When ZnPd₂Al₄ intermetallic [No. 65] is calculated with DFT (PBEsol), the θ_D from the mean sound velocity is 380.9 K.
We ran PET-MAD-S 1.6 (machine-learned potential) on ordered MgSe₀.₅Te₀.₅ [No. 122] (4.5 GPa) and found that its average κ_L at 300 K is 6.912 W/mK, its phonon thermal conductivity κ_ph in the plane normal to c at 300 K is 7.014 W/mK, its c-axis κ_lat at 300 K is 6.707 W/mK and its mean phonon thermal conductivity κ_ph at 300 K, excluding phonon-isotope scattering is 7.189 W/mK.
We ran DFT (r2SCAN) on K₄InI₃Br₂ [No. 12] (ε_[010] = +2%, uniaxial) and found that its calculated E_g is 3.08 eV.
When Bi2S2Se [R3m] is calculated with r²SCAN+D3(BJ) (remark: doubtful: two programs disagree under rev-vdW-DF2), the electron effective mass m* is 0.21 m_e.
When Ga4N3As [P3m1] (+3% uniaxial strain along [1-100]) is calculated with GFN1-xTB (tight binding), the strain energy per atom is 4.319 meV atom⁻¹ and the uniaxial tensile stress (negative in compression) is 2.924 GPa.
We ran DFT (PBEsol) on PtPd₃ intermetallic [No. 187] (at the lattice parameters of PtAu₃) and found that its in-plane ρ_0 × λ (⊥ c) is 4.178 10⁻¹⁶ Ω m² and its ρλ product along [001] is 7.929 10⁻¹⁶ Ω m².
When ordered Mg₀.₈Zn₀.₂S₀.₄Se₀.₆ [No. 44] ((001)-plane biaxial strain: +1.5%) is calculated with DFT (r2SCAN), the strain energy per atom is 1.795 meV atom⁻¹ and the average in-plane normal stress (+ tensile, − compressive) is 0.782 GPa.
We ran DFT (r2SCAN) on A15 Mo₃Al [No. 223] and found that its N(E) within ~0.2 eV of E_F is 0.440 states/eV per atom.
We ran PET-OMat-S (machine-learned potential) on TaNi₂Sn intermetallic [No. 225] and found that its average volume per atom is 14.8 Å³/atom.
We ran MACE-MPA-0 (machine-learned potential) on BaMgZn2Al2 [P-3m1] and found that its VRH shear modulus G is 22.19 GPa, its VRH-averaged elastic modulus E is 56.50 GPa, its C11 is 87.30 GPa, its C12 is 30.12 GPa, its C13 is 22.05 GPa and its C33 is 59.40 GPa.
When Hf₂GeN [No. 194] is calculated with hybrid DFT (HSE06), the heat of formation is -1.13 eV atom⁻¹.
When nickel gallium sulfide (NiGa₂S₄) [No. 12] (ε_[010] = -3%, uniaxial) is calculated with optB88-vdW+U, the largest atomic spin magnetic moment is 1.575 μ_B.
We ran DFT (r2SCAN) on NaLi2V3O6 [Cm] and found that its average volume per atom is 8.6 Å³/atom.
When Sc₄GaC₂Sb [No. 187] is calculated with DFT (PBEsol), the VRH shear modulus G is 62.54 GPa, the VRH-averaged elastic modulus E is 155.3 GPa, the C11 is 194.3 GPa, the C12 is 69.30 GPa, the C13 is 46.45 GPa and the C33 is 189.0 GPa.
When Ti₄Ru₄C₃N [No. 107] is calculated with DFT (r2SCAN), the average volume per atom is 11.4 Å³/atom.
We ran r²SCAN+rVV10 on tungsten nitride (W₃N₂) [No. 166] and found that its average volume per atom is 11.2 Å³/atom.
We ran PET-OMat-S (machine-learned potential) on full-Heusler MnCo₂Al and found that its wavenumber of the lowest-lying optical phonon at the Brillouin zone centre (negative if imaginary) is 232.8 cm⁻¹.
When Ga₃AsBi₂ [No. 119] is calculated with BEEF-vdW, the N(E) within ~0.2 eV of E_F is 0.121 states/eV per atom.
We ran hybrid DFT (HSE06) on Ga3Al2As4Sb [R3m] and found that its calculated minimum direct energy gap is 0.636 eV.
We ran hybrid DFT (HSE06) on PtCuAl₂ intermetallic [No. 187] and found that its C33 is 263.2 GPa, its C44 is 63.10 GPa, its Poisson's ratio from the Hill-averaged bulk and shear moduli is 0.332, its longitudinal acoustic velocity (polycrystalline average) is 4.775 km s⁻¹, its polycrystalline shear wave velocity is 2.393 km s⁻¹ and its θ_D from the mean sound velocity is 327.7 K.
When ordered RbMgP₀.₅Sb₀.₅ [No. 99] is calculated with DFT (r2SCAN) (remark: without LO-TO splitting), the highest optical phonon frequency at Γ is 300 cm⁻¹.
We ran DFT (PBEsol) on TiNbRu intermetallic [No. 107] and found that its C13 is 144.3 GPa, its C33 is 312.0 GPa, its C44 is 104.0 GPa, its Poisson's ratio from the Hill-averaged bulk and shear moduli is 0.293, its longitudinal acoustic velocity (polycrystalline average) is 6.293 km s⁻¹ and its polycrystalline shear wave velocity is 3.406 km s⁻¹.
We ran vdW-DF2 on RbKPdBr2Cl2 [P2/m] and found that its average volume per atom is 33.9 Å³/atom.
We ran r²SCAN+D3(BJ) on Zn3Sb6SeS2 [Cm] and found that its Se–neighbour distance averaged over the 3 closest atoms is 2.446 Å and its S–neighbour distance averaged over the 3 closest atoms is 2.313 Å.
We ran mBEEF on YScInN3 [Imm2] (remark: doubtful) and found that its hole eff. mass (directional harmonic avg.) is 0.638 m_e.
When Ga₇As₆Bi [No. 119] is calculated with PET-MAD-S 1.6+D3(BJ) (machine-learned potential), the average volume per atom is 23.6 Å³/atom.
We ran GLLB-SC on lithium oxide (LiO) [No. 187] (+3% shear deformation between [0001] and [11-20]) and found that its calculated E_g is 4.08 eV. In experiments on unstrained LiO (P63/mmc), the optical gap is 3.0 eV (powder, 295 K, UV/Vis diffuse reflectance).
We ran DFT (LDA) on Sr2RhAuN [P4/mmm] and found that its average volume per atom is 20.6 Å³/atom.
When CaNiAgSi2 [I-4m2] is calculated with DFT (r2SCAN) (remark: without LO-TO splitting), the highest optical phonon frequency at Γ is 395 cm⁻¹.
We ran DFT (PBEsol) on Li₂SiSe₃ [No. 44] and found that its calculated E_g is 0.90 eV.
When gold rhodium oxide (AuRhO₂) [No. 194] is calculated with TASK (remark: doubtful), the hole eff. mass (directional harmonic avg.) is 3.760 m_e.
We ran DFT (PBEsol) on VPt intermetallic [No. 123] (remark: without LO-TO splitting) and found that its highest optical phonon frequency at Γ is 231 cm⁻¹.